First-principles data

| crystal | space group | system | functional | remark | result | experiment |
|---|---|---|---|---|---|---|
| AlHf3C2 MAX phase | - | - | DFT (r2SCAN) | - | shear modulus 131 GPa; Young's modulus (Y) 311 GPa | - |
| orthorhombic MoBi2O6 | - | - | derived from HSE06, and from the study of self-trapping (r2SCAN, with the carrier's self-interaction removed), with any spin-orbit correction | - | calculated bandgap with any SOC correction, minus the depth of the hole polaron level 2.29 eV | - |
| SrBaAs | No. 166 | - | vdW-DF-cx | - | enthalpy of formation -0.89 eV atom⁻¹ | - |
| MgNi5P2 | Immm | - | DFT (r2SCAN) | - | net spin moment 0.00 μ_B/atom | - |
| Sr3Tl4O5 | No. 11 | - | hybrid DFT (HSE06) | - | net spin moment 0.00 μ_B/atom | - |
| ZnMgCa2As2Se | No. 160 | - | DFT (r2SCAN) | - | shear modulus 40 GPa; Young's modulus (Y) 97 GPa | - |
| trirutile-type MgBi2O6 | - | start: HSE06 | G₀W₀@HSE06 | - | min. Eg^dir (G0W0, HSE06 start) 1.66 eV; excess of the smallest direct quasiparticle bandgap over the fundamental one in one-shot GW from HSE06 0.00 eV | band gap 1.8 eV (powder, optical band gap) |
| Hg2AgBa2CsTe2Se2F2 | No. 8 | - | G₀W₀@r2SCAN (with r2SCAN's spin-orbit coupling added) | - | calculated G0W0+SOC direct band gap 2.27 eV; calculated offset of the smallest direct gap above the band gap in G0W0 with SOC 0.02 eV | - |
| AlBe3CuO5 (10-14) surface | No. 160 | - | DFT (r2SCAN) | - | surface energy σ 1.68 J/m^2 | - |
| PtBaSi3 | No. 107 | - | DFT (r2SCAN) | - | surface energy γ of the lowest-energy face in its most stable termination 0.68 J/m^2 | - |
| VMnLuO4 | No. 91 | - | DFT (r2SCAN) | - | K0 151 GPa | - |
| CsRu4Ge3 | P4/mmm | - | r2SCAN+rVV10 | the magnetic order is undecided | maximum on-site magnetic moment 0.62 μ_B; saturation magnetisation μ_0M_s 0.17 T; magnitude of the spin polarisation P at the Fermi energy 14 %; lowest energy among non-FM spin configurations, referenced to FM 0.2 meV per magnetic atom | - |
| ZnCu2GeTe2S2 | No. 1 | - | HSE06 with spin-orbit coupling | - | HSE06 direct–fundamental gap difference including SOC 0.10 eV; HSE06 band gap reduction due to spin-orbit coupling 0.08 eV | - |
| MoAlGe | F222 | - | DFT (r2SCAN) | - | enthalpy of formation -0.24 eV atom⁻¹ | - |
| SrCuScS3 | Cmcm | - | DFT (r2SCAN) | - | enthalpy of formation -1.86 eV atom⁻¹ | - |
| hcp Cd | - | - | DFT (r2SCAN) | - | cell volume per atom 22.1 Å³/atom | volume 21.59 Å³/atom (diffraction) |
| Pt6IrGe | No. 225 | - | DFT (r2SCAN) | - | net spin moment 0.00 μ_B/atom | - |
| ordered CdSn0.5Ge0.5N2 (010) surface | No. 7 | - | r2SCAN+rVV10 | - | surface energy σ 1.62 J/m^2 | - |
| Rh3CaSi2 (130) surface | No. 74 | - | DFT (r2SCAN) | - | work function Φ 4.05 eV | - |
| MnY5Si3 | No. 57 | - | DFT (r2SCAN) | - | net spin moment 0.29 μ_B/atom | - |
| Ta2ScN | No. 139 | - | DFT (r2SCAN) | - | K0 199 GPa | - |
| Ba2SiTe2S2 | No. 11 | - | r2SCAN+rVV10 | - | shear modulus 17 GPa; Young's modulus (Y) 44 GPa | - |
| Bi2O3 | No. 146 | - | DFT (r2SCAN) | - | density 9.15 g/cm3; energy above the convex hull of competing phases 18 meV atom⁻¹; energy of cohesion 3.88 eV atom⁻¹ | Bi2O3 (P21/c): cohesive energy 3.61 eV per atom (heats of formation); Bi2O3 (bismite, P21/c): density 9.37 g/cm³ |
| PbSe2O5 | No. 14 | - | hybrid DFT (HSE06) | - | calculated band-gap energy 4.41 eV | - |